Calculated properties

GeB4O8 in C2, #5, temperature: 300 by r²SCAN → c-axis κ_lat at room temperature from first-principles Boltzmann transport (r²SCAN) 31.16 W/m-K
Mg3Se2S in P63/mmc, #194, (10-12) slab by r2SCAN+rVV10 → γ_surf 0.8 J/m2
CsNpO4 in Pbcm, #57 by r²SCAN → ΔE_f -2.6 eV/atom
ZnNiO3 in R-3, #148, temperature: 600, bands: hse06, doping: 21 by Boltzmann transport with scattering in proportion to the density of states (r2SCAN's bands fitted to HSE06's, with spin-orbit coupling) → n-type Seebeck coefficient S (n = 10²¹ cm⁻³, T = 600 K, τ⁻¹ ∝ DOS) -179 μV/K, Seebeck coefficient α with DOS-proportional scattering at a p-type doping level of 10²¹ cm⁻³ and 600 K 269 μV/K
InGa2Se4 in Cc, #9 by r2SCAN+rVV10 → ΔE_f -0.6 eV/atom
Bi4Ta6Nb12O13 in P4/mmm, #123 by GGA-PBEsol → ΔE_f -1.5 eV/atom
schafarzikite-type NiSb2O4 by r2SCAN+U → volume per atom 15 Å3/atom [experiment: volume = 14.79 Å³/atom (diffraction)]
YTiGe in I4/mmm, gap: HSE06, wavelength: 365, period: 100, width: 30, height: 150 by r2SCAN, with independent particles → real part of the film's complex refractive index at 365 nm 2.51, imaginary refractive index k of the film at 365 nm 1.90
Be2Ga4Sn2GeO14 in P1, #1 by HSE → ΔE_f -2.0 eV/atom
Ba4As2Se in I-42d, #122 by r2SCAN+rVV10 → shear modulus of elasticity 21 GPa, modulus of elasticity 53 GPa
SbSe in R-3m by rev-vdW-DF2 → volume per atom 28 Å3/atom
MoZn2 in P63/mmc, #194 by r²SCAN → Allen-Dynes logarithmic average frequency ω_ln calculated with the r2SCAN functional 16.2 meV, London magnetic penetration depth of the defect-free crystal from r2SCAN 68 nm, clean-limit coherence length (r2SCAN) 186 nm, relative spread of the superconducting gap Δ_k across the Fermi surface in r2SCAN 37 %, λ⟨ω²⟩ (r2SCAN) 177 meV²